Simulation summary

| crystal | space group | case | theory | remark | calculated smallest valence-to-conduction band gap at the same k-point [eV] | measured |
|---|---|---|---|---|---|---|
| hafnium tin oxide (HfSnO<sub>4</sub>) | No. 65 | - | GW (G0W0 from PBE) | - | 4.059 | - |
| BaPbSn2O6 | Imm2 | - | DFT-PBEsol | - | 1.756 | - |
| aluminum nitride | No. 194 | - | GW (G0W0 from PBE) | - | 3.858 | AlN (F-43m): smallest direct gap 5.93 eV (film, spectroscopic ellipsometry) |
| B6 N5 P1 | No. 155 | under an applied pressure of 1 GPa | rev-vdW-DF2 | - | 1.876 | - |
| Mg3ZnO4 | P-6m2 | - | HSE06@PBE | - | 4.438 | - |
| h-boron nitride | No. 194 | (0001) plane strained biaxially by +1% | HSE06@PBE | - | 4.760 | BN (hexagonal layered, P63/mmc): smallest direct gap 6.36 eV (film, 300 K, photocurrent excitation spectroscopy) |
| orthorhombic silicon diselenide | No. 72 | - | HSE06@PBE | - | 2.862 | - |
| Ag1 H8 Li3 N4 | No. 82 | (001) plane strained biaxially by -3% | revPBE | - | 2.340 | - |
| lutetium tantalate | No. 115 | - | HSE06@PBE | - | 5.112 | - |
| Mo1 S3 Se1 W1 | No. 156 | (0001) plane strained biaxially by -2.25% | DFT-PBE | - | 1.449 | - |
| trigonal InGaAl₂N₄ | P3m1 | - | GW (G0W0 from PBE) | - | 2.148 | - |
| C3 Ge1 O8 | No. 5 | - | DFT-HSE06 | - | 6.362 | - |
| strontium lead titanium oxide (SrPbTi<sub>2</sub>O<sub>6</sub>) | No. 123 | lattice fixed to that of SrCaTi<sub>2</sub>O<sub>6</sub> | HSE03 | - | 3.159 | - |
| rock salt potassium chloride | No. 225 | under an applied pressure of 2 GPa | GW (G0W0 from PBE) | - | 8.345 | KCl (Fm-3m) at ambient pressure: band gap 8.7 eV |
| HZO | No. 59 | (001) plane strained biaxially by +1.6% | DFT-PBE | - | 4.002 | - |
| magnesium cadmium zinc arsenide (Mg<sub>4</sub>CdZnAs<sub>4</sub>) | No. 6 | (100) plane strained biaxially by -0.5% | HSE06@PBE | - | 1.118 | - |
| calcium aluminum titanium oxide (CaAl<sub>2</sub>TiO<sub>6</sub>) | No. 155 | - | GW (G0W0 from PBE) | - | 3.761 | - |
| scandium aluminum nitride (ScAlN<sub>2</sub>) | No. 156 | - | DFT-PBEsol | - | 2.891 | - |
| zinc-blende InP | F-43m | -1% biaxial strain in the (001) plane | WC | - | 0.557 | unstrained InP (zincblende, F-43m): band gap 1.34 eV (300 K, direct) |
| Ge1 Sn2 Te3 | No. 164 | - | PW91 | doubtful: the gap is so narrow that the bands may be crossed or inverted | 0.142 | - |
| rhombohedral bismuth selenide | - | (0001) plane strained biaxially by +1% | PBE0 | - | 1.013 | unstrained Bi2Se3 (trigonal layered, R-3m): band gap 0.2 eV (optical measurement) |
| Ge3 Se4 Sn1 | No. 6 | under uniaxial strain of -0.75% in the [010] direction | HSE06@PBE | - | 1.353 | - |
| Be3 O3 Se1 Zn1 | No. 6 | - | DFT-PBEsol | - | 0.322 | - |
| CdPbSSe | P3m1 | - | HSE06@PBE | - | 1.947 | - |
| Hf1 N4 Si2 | No. 6 | lattice fixed to that of GeSi<sub>2</sub>N<sub>4</sub> | GFN1-xTB (tight binding) | - | 1.723 | - |
| tin platinum sulfide (SnPtS<sub>4</sub>) | No. 12 | (001) plane strained biaxially by +3% | LDA (VWN) | - | 1.021 | - |
| GeSi2N4 | Imma | - | HSE06@PBE | - | 3.037 | - |
| nordenskiöldine (CaB<sub>2</sub>SnO<sub>6</sub>) | - | - | GW (G0W0 from PBE) | - | 6.278 | - |
| rubidium potassium magnesium fluoride (RbKMg<sub>2</sub>F<sub>6</sub>) | No. 123 | (001) plane strained biaxially by -2.4% | HSE06@PBE | - | 10.01 | - |
| HfSSe | - | sheet, +0.5% biaxial strain in its plane | HSE06@PBE | - | 2.593 | - |
| B5 Ga1 P6 | No. 8 | - | DFT-PBE | doubtful: the gap is so narrow that the bands may be crossed or inverted | 0.431 | - |
| indium bromide (In<sub>4</sub>Br<sub>7</sub>) | No. 166 | - | optB86b-vdW | - | 2.337 | - |